| formula | space group | case | method | remark | result | expt. |
|---|---|---|---|---|---|---|
| ScBSb2 | Pmma | using the AlBSb2 cell parameters | r²SCAN+rVV10 | - | theoretical Eg 0.00 eV | - |
| CuGa5Te8 | P-42m | - | DFT (LDA) | doubtful: it includes the strain energy of another functional's geometry | ΔHf -0.25 eV/atom | - |
| Ge3Hf3N8 | Pm | - | PBE0@PBE | - | theoretical Eg 3.28 eV | - |
| ordered Ba0.5Sr0.5ZrO3 | Amm2 | - | PBE+U | - | conduction-band effective mass 0.55 m_0 | - |
| spinel CuTi2S4 | Fd-3m | 1.5 GPa | DFT (LDA) | - | density of states within about 0.4 eV of the Fermi energy 0.511 states/eV per atom | - |
| Zr2Pd5Zn5 | Cm | (001) plane strained biaxially by +0.8% | DFT-PBE | - | volume 16.6 A^3/atom | - |
| BaSnO2Cl2 | P4mm | - | MACE-MPA-0 (machine-learned potential) | - | min. optical phonon freq. at Γ (imag. as negative) -98.94 cm⁻¹ | - |
| Al4N3P | P-6m2 | - | HSE06@PBE | - | theoretical Eg 2.12 eV | - |
| La2YLuO6 | P2_1/c | - | DFT-PBE | - | directionally averaged hole effective mass (harmonic mean) 1.077 m_0 | - |
| ordered Hf0.2Ti0.8N | Immm | +2.4% shear deformation between [010] and [001] | DFT-PBE | - | mean nearest-neighbour distance 2.133 Å; min. N–1NN distance 2.116 Å; maximum distance from N to its first-shell neighbors 2.209 Å | - |
| Cs2KYCl6 | Fm-3m | - | GLLB-SC | - | conduction-band effective mass 1.26 m_0 | - |
| Sn3SeTe2 | P-3m1 | - | DFT-PBE | - | min. optical phonon freq. at Γ (imag. as negative) -50.48 cm⁻¹ | - |
| ordered ZnSe0.5Te0.5 | R3m | (0001) plane strained biaxially by +1% | DFT-PBEsol | - | lattice parameter a 4.186 Å; c lattice constant 20.16 Å; crystallographic density Dx 5.492 g/cm^3; mean nearest-neighbour distance 2.498 Å; min. Te–1NN distance 2.593 Å; maximum distance from Te to its first-shell neighbors 2.627 Å | - |
| HfZrSiO6 | P3m1 | - | DFT-PBE | - | conduction-band effective mass 1.51 m_0 | - |
| CoRhAs | P-62m | - | PET-OMat-S (machine-learned potential) | - | volume 14.0 A^3/atom | CoRhAs (Pnma): volume = 12.99 Å³/atom (diffraction) |
| GdScTe2 | R-3m | - | SCAN | doubtful | density of states within about 0.2 eV of the Fermi energy 0.646 states/eV per atom; spin polarisation of the electronic states near the Fermi level -10.24 % | - |